Calculated properties

[rev-vdW-DF2] KBaB5O9 (space group P21/c, No. 14): cell volume per atom = 12.4 Å³ per atom; vs experimental value: volume 12.29 Å³/atom (296 K, diffraction)
[r2SCAN0] delafossite AgGaO2 (space group R-3m, No. 166): cell volume per atom = 11.8 Å³ per atom; vs experimental value: AgGaO2 (Pna21): volume 13.59 Å³/atom (293 K, diffraction)
[hybrid DFT (HSE06)] EuZn2P2 (space group P-3m1, No. 164): cell volume per atom = 20.3 Å³ per atom
[OFR2] chalcopyrite AgAlTe2: cell volume per atom = 29.9 Å³ per atom; vs experimental value: volume 29.31 Å³/atom (diffraction)
[r2SCAN+D3] GdScS3 (space group Pnma, No. 62): cell volume per atom = 21.2 Å³ per atom; vs experimental value: volume 21.24 Å³/atom (diffraction)
[revPBE+D3] rhombohedral S: cell volume per atom = 20.9 Å³ per atom; vs experimental value: volume 23.56 Å³/atom (183 K, diffraction)
[PET-OMat (a learned potential that was trained on PBE), at its own relaxed structure and not DFT's] B2 LuIr: cell volume per atom = 18.9 Å³ per atom; vs experimental value: volume 18.46 Å³/atom (diffraction)
[PBE0] Ba2SmInTe5 (space group Cmc21): cell volume per atom = 37.3 Å³ per atom; vs experimental value: volume 35.76 Å³/atom (153 K, diffraction)
[SCAN] Y3Ga5O12 (space group Ia-3d, No. 230): cell volume per atom = 11.6 Å³ per atom; vs experimental value: volume 11.55 Å³/atom (diffraction)
[hybrid DFT (HSE06)] Fe2As (space group P4/nmm): cell volume per atom = 14.7 Å³ per atom; vs experimental value: volume 13.10 Å³/atom (diffraction)
[DFT (LDA)] vacancy-ordered double perovskite Cs2SnBr6: cell volume per atom = 32.1 Å³ per atom
[revPBE+D3] half-Heusler TiCoSn: cell volume per atom = 16.8 Å³ per atom; vs experimental value: volume 18.08 Å³/atom (diffraction)
[B3LYP] cubic BaF2 (space group Fm-3m): cell volume per atom = 20.5 Å³ per atom; vs experimental value: volume 19.86 Å³/atom (diffraction)
[r2SCANh] Ta4AlC3 MAX phase: cell volume per atom = 12.7 Å³ per atom; vs experimental value: volume 12.64 Å³/atom (293 K, diffraction)
[DFT (PBEsol)] Rb5Li6B11O22 (space group C2): cell volume per atom = 12.4 Å³ per atom; vs experimental value: volume 12.34 Å³/atom (153 K, diffraction)
[LAK] CsCl-type LuPd (space group Pm-3m, No. 221): cell volume per atom = 21.0 Å³ per atom; vs experimental value: volume 19.91 Å³/atom (diffraction)